DFT results

[r²SCAN+rVV10] tetragonal AuNa2 [No. 140]: volume per atom = 24.4 Å³/atom; vs measured: volume = 25.31 Å³/atom (diffraction)
[r²SCAN+rVV10] trigonal Nb3Ru2Ba6TlO18 [No. 164]: volume per atom = 14.8 Å³/atom
[r²SCAN] monoclinic HfNb4C3NH(103) slab [No. 8] (remark: on the second side of (103), N next to Hf, H to C and Hf): r²SCAN barrier height ΔE‡ for dissociating adsorbed NH3 = 0.99 eV, energy of the NH3 dissociation transition state with the r2SCAN functional = -0.24 eV
[r²SCAN+rVV10] PrOs2 [Ama2], (100) surface: specific surface energy = 1.95 J/m^2
[the study of a defect (r²SCAN, against HSE06's band edges, with one trapped carrier's self-interaction removed)] KBaVO4 [Pnma], Ba on K's site: formation energy of the defect with the Fermi level at mid-gap, under growth conditions that favour it = -1.64 eV
[r²SCAN] trigonal Be8OsV3 [No. 156], H_i: single-atom hydrogen binding energy in the host = -0.10 eV, change in cell volume induced by one extra hydrogen atom = 2.3 Å^3, M_tot(host cell + one H atom) − M_tot(host cell) = 0.00 μ_B
[G0W0@r²SCAN] rock-salt SrS [No. 225], start: r²SCAN: G0W0-corrected r2SCAN minimum direct band gap = 4.91 eV, energy difference between the lowest direct and fundamental quasiparticle gaps (G₀W₀, r²SCAN starting point) = 0.53 eV; vs measured: smallest direct gap = 4.83 eV (NaCl type, single crystal, 2 K, direct gap at X point)
[HSE06] Bi4O7 [P-1]: formation enthalpy = -1.01 eV per atom